PBE force theorem, mean field gives Fe7LaBa (space group R-3m, no. 166) (transition: Curie) a mean-field Curie temperature by the force theorem of 1446 K.
DFT (r2SCAN) predicts that TiZnSr3N4 (space group P4/nmm, no. 129) has a volume of 17.0 Å³/atom.
DFT (PBE) gives YPd2Si (space group Pnma) a density of 7.70 g/cm³, an energy above competing phases of -43 meV/atom, a cohesive energy of 5.03 eV/atom and a states at Fermi level of 0.39 per eV per atom.
hybrid DFT (HSE06) gives β-strontium bromide a theoretical least direct gap of 5.64 eV.
DFT (r2SCAN) gives Ba4CoOS4 (space group P4/nmm) a volume of 27.5 Å³/atom.
r2SCAN+U gives KNa2Ni3O6 (space group C2/m) a largest atomic moment of 1.01 μB, a magnetisation of 0.00 T and a lead of parallel spins over the best other order of -5 meV per magnetic atom.
DFT (r2SCAN) predicts that Be5W (space group F-43m, no. 216) has a formation energy of 0.16 eV/atom.
In experiments on KInTe2 (I4/mcm), the volume is 33.53 Å³/atom (diffraction). DFT (r2SCAN) predicts that KInTe2 (space group I-42d) has a volume of 40.7 Å³/atom.
DFT (r2SCAN) predicts that Cu3SbI6 (space group P31m, no. 157) has an electronic permittivity by r2SCAN of 7.38.
r2SCAN+rVV10 predicts that AuCs3Ge4 (space group Pmmn, no. 59) has a bulk modulus of 21 GPa.
r2SCAN+U gives TaGaF6 (space group R-3, no. 148) a formation energy of -3.06 eV/atom.
r2SCAN+U predicts that BaMo2O4 (space group P-1) has a largest atomic moment of 1.72 μB and a magnetisation of 0.00 T.
r2SCAN+rVV10 gives Sc4I3Cl3 (space group Cm, no. 8) a formation energy of -1.59 eV/atom.
DFT (r2SCAN) gives Ir2Ni3Th (space group Cmmm, no. 65) a formation energy of -0.52 eV/atom.
optB86b-vdW predicts that Lu2Ba3O5Cl2 (space group I4/mmm, no. 139) has a formation energy of -3.26 eV/atom.
As measured, Na2BeF4 (P21/c) has a volume of 12.51 Å³/atom (diffraction). DFT (PBE) gives sodium tetrafluoroberyllate (space group P-3m1, no. 164) a volume of 12.5 Å³/atom.